First-principles data

compound & space group & system & measured & functional & remark & result \\
\hline
orthorhombic AuCs$_2$Sb & Cmcm, no. 63 & - & - & r²SCAN & doubtful & electron effective mass 0.63 m_e \\
trigonal SnCaSeO$_6$ & P312, no. 149 & - & - & HSE06 & - & computed band gap 4.40 eV \\
monoclinic Cd$_6$Te$_5$Se & Cm, no. 8 & - & - & PET-MAD-S 1.6 (machine-learned potential) & - & volume 34.1 Å³/atom \\
monoclinic Sn$_2$TaZrS$_4$Se$_4$ & C2/m, no. 12 & - & - & r2SCAN+rVV10 & - & formation energy -0.91 eV/atom \\
triclinic SnHgNa$_2$SeS$_3$ & P1, no. 1 & - & - & r²SCAN & - & static dielectric constant 10.3 \\
alpha-SnS & Pnma & - & smallest direct gap 1.3 eV (orthorhombic, approximate) & BLYP & doubtful: it relaxed to a cell whose proportions differ from the given one's by over 8% & computed smallest direct gap 1.711 eV \\
pyrite-type RuTe$_2$ & - & under 2 GPa & RuTe2 (Pa-3) at ambient pressure: volume 21.75 Å³/atom (diffraction) & LAK & - & volume 23.1 Å³/atom \\
Bi7AsS12 & Pm & - & - & PET-OMAD-S+D3(BJ) (machine-learned potential) & - & volume 22.6 Å³/atom \\
Rb2K2BeAsP & R3m & - & - & PBEsol & - & longitudinal speed of sound in a polycrystal 3.225 km/s; transverse speed of sound in a polycrystal 1.643 km/s; elastic Debye temperature 168.6 K \\
rhombohedral Al$_3$RhS$_6$ & R-3, no. 148 & uniaxially strained by +0.8% along [0001] & - & r2SCAN+SOC & - & computed smallest direct gap 1.331 eV \\
trigonal Mo$_2$WO$_8$ & P-3m1, no. 164 & +1.5% isotropic strain within the (0001) plane & - & PBEsol+DMFT & - & computed band gap 0.00 eV \\
monoclinic SnAu$_4$Cu & C2/m, no. 12 & - & - & PBEsol & - & bulk modulus 132 GPa \\
L12 ZrIr3 & Pm-3m & - & - & PBEsol & without LO-TO splitting & highest zone-center phonon 213 cm-1 \\
rhombohedral Al$_2$In$_2$PSb$_3$ & R3m, no. 160 & - & - & GAM & - & volume 31.6 Å³/atom \\
ZnSbSe2S & P-1 & - & - & LDA & doubtful: it includes the strain energy of another functional's geometry & formation energy -0.15 eV/atom \\
monoclinic CGeSi & C2/m, no. 12 & - & - & r²SCAN & - & density 4.356 g/cm³; mean distance to the nearest neighbour 1.846 Å; lattice constant a 11.34 Å; lattice constant b 3.408 Å; lattice constant c 4.930 Å; β of the conventional cell 115.5 ° \\
trigonal Ga$_2$Mn$_2$Ge & P-3m1, no. 164 & - & - & r²SCAN & - & formation energy -0.09 eV/atom \\
trigonal Cu$_2$Mg$_2$Eu$_3$P$_4$ & P-3m1, no. 164 & - & - & LDA & - & density of states within about 0.4 eV of the Fermi level 1.807 states/eV per atom; spin polarisation near the Fermi level 94.75 %; largest spin moment on one atom 6.675 μB \\
orthorhombic GaYO$_3$ & Pcca, no. 54 & - & - & MACE-MPA-0+D3(BJ) (machine-learned potential) & - & volume 12.8 Å³/atom \\
Ti2Ge2O7 & C2/m & on the lattice of Ti2Si2O7 & - & MACE-MPA-0 (machine-learned potential) & without LO-TO splitting & highest zone-center phonon 981 cm-1 \\
hexagonal Ru$_3$ScB$_2$ & P6/mmm, no. 191 & with the lattice vectors of LuRu$_3$B$_2$ & - & optB88-vdW & - & density of states within about 0.2 eV of the Fermi level 0.635 states/eV per atom \\
tetragonal RuCaO$_4$ & I4$_1$/a, no. 88 & - & - & PBEsol+DMFT & - & largest lasting moment of a d shell in the paramagnet 1.245 μB; largest instantaneous moment of a d shell 1.936 μB \\
rhombohedral KClF$_6$ & R-3, no. 148 & - & - & PBEsol & - & hole mass (harmonic mean over directions) 3.636 m_e; shear modulus (Hill average) 6.20 GPa; Young's modulus (Hill average) 16.07 GPa; elastic constant C13 7.85 GPa; elastic constant C33 36.77 GPa \\
tetragonal B$_2$CS & I-42d, no. 122 & - & - & HLE16 & doubtful & electron effective mass 0.40 m_e \\